ordered Cd0.5Zn0.5SnO2 (space group Imm2), in the unit cell of MgSn2ZnO4 by evGW0@r2SCAN -> calculated Eg (direct) 1.987 eV
monoclinic InNbO4, ε_[010] = +1.5%, uniaxial by r2SCAN -> calculated Eg (direct) 3.822 eV
SnS2 (space group R-3m), at 4 GPa by RS-DDH (remark: doubtful: the k-mesh, or the interpolation on it, may be too coarse) -> calculated Eg (direct) 2.604 eV; vs experiment: SnS2 (CdI2 type, P-3m1) at ambient pressure: smallest direct gap 2.88 eV (single crystal, forbidden direct transitions, optical absorption)
ordered GeSe0.6Te0.4 (space group C2/m), under an applied pressure of 1.5 GPa by GW (G0W0 from r2SCAN) (remark: doubtful: the gap is so narrow that the bands may be crossed or inverted) -> calculated Eg (direct) 0.142 eV
Al3 B1 P4 (space group Amm2) by GLLB-SC -> calculated Eg (direct) 1.726 eV
Cl1 Te1 (space group P-1) by r2SCAN+D3(BJ) -> calculated Eg (direct) 1.152 eV
Se1 Sn1 (space group P2_1/m), ε_[100] = -1%, uniaxial by HSE06 -> calculated Eg (direct) 0.968 eV; vs experiment: unstrained Se1 Sn1 (orthorhombic (GeS-type, Pnma)): smallest direct gap 1.07 eV (single crystal, 20 K, photoreflectance)
C28H24N2O4S4 (space group P-1), under an applied pressure of 2 GPa by HSE06+D3(BJ) -> calculated Eg (direct) 1.861 eV